DFT results

formula & space group & system & functional & remark & heat of formation [eV/atom] & experiment \\
\hline
Na$_{2}$LaSbTe$_{3}$S & Pm, monoclinic & - & AM05 & doubtful: it includes the strain energy of another functional's geometry & -1.00 & - \\
MoCr$_{4}$Mg & F$\bar{4}$3m, cubic & - & r2SCAN+rVV10 & - & 0.37 & - \\
Pd4Ge & P4/nbm & - & PET-OMAD-S (machine-learned potential) & - & -0.32 & - \\
HfSiO$_{4}$ & F$\bar{4}$3m, cubic & - & SevenNet-l3i5 (machine-learned potential) & - & -3.07 & HfSiO4 (I41/amd): formation enthalpy = -2050 kJ/mol (powder, 298 K, drop solution calorimetry) \\
TaCoIr & P63/mmc & - & HSE06 & - & -0.35 & - \\
AgGaTe$_{2}$ & P3m1, trigonal & - & r²SCAN & - & -0.14 & AgGaTe2 (I-42d): formation enthalpy = -140.2 kJ/mol \\
CoPtBr$_{6}$ & C2/m, monoclinic & FM state & LDA & doubtful: it includes the strain energy of another functional's geometry & -0.52 & - \\
BiGe6As & R3m & - & PET-OMat-S (machine-learned potential) & - & 0.28 & - \\
Hg$_{8}$SeTe$_{7}$ & Fmm2, orthorhombic & - & MACE-MPA-0 (machine-learned potential) & - & -0.19 & - \\
MgTi$_{2}$C & R3m, rhombohedral & - & r2SCAN+rVV10 & - & -0.56 & - \\
CeFeC$_{2}$ & Cc, monoclinic & - & LDA & - & -0.33 & - \\
Pb$_{2}$ScBiO$_{6}$ & Fm$\bar{3}$m, cubic & - & LAK & - & -1.82 & - \\
Cd2HgZn2Te5 & R3m & R3m order with 10% unlike pairs & GGA-PBEsol & - & -0.32 & - \\
NbV$_{2}$Si$_{6}$ & C222, orthorhombic & - & SOGGA & doubtful: it includes the strain energy of another functional's geometry & -0.70 & - \\
TiRuIr$_{2}$Si$_{5}$ & P3m1, trigonal & - & WC & doubtful: it includes the strain energy of another functional's geometry & -0.56 & - \\
Ta3Ti3Ir2 & R32 & - & MACE-MPA-0 (machine-learned potential) & - & -0.50 & - \\
TiCo4Al3 & P4/mmm & - & GGA-PBEsol & - & -0.61 & - \\
Si$_{2}$Te$_{3}$ & P$\bar{3}$1m, trigonal & - & OFR2 & doubtful: it includes the strain energy of another functional's geometry & 0.00 & Si2Te3 (P-31c): formation enthalpy = -18.3 kcal/mol (mass spectrometry of vapour) \\
MgAu$_{5}$Zn$_{2}$ & I4/mmm, tetragonal & - & PET-MAD-S 1.6 (machine-learned potential) & - & -0.31 & - \\
SrMnRhAs$_{2}$ & F222, orthorhombic & - & MACE-MPA-0 (machine-learned potential) & - & -0.70 & - \\
Ru2RhNi2Ti5 & R-3m & - & GGA-PBEsol & - & -0.59 & - \\
W₂SSeTe₂ & No. 156 & - & BEEF-vdW & - & -0.29 & - \\
Mg$_{2}$PbSnSe$_{4}$ & P2/m, monoclinic & - & TPSS & doubtful: it includes the strain energy of another functional's geometry & -0.91 & - \\
Zn$_{2}$SbV$_{3}$O$_{8}$ & R$\bar{3}$m, rhombohedral & - & r²SCAN & not the ground state & -2.02 & - \\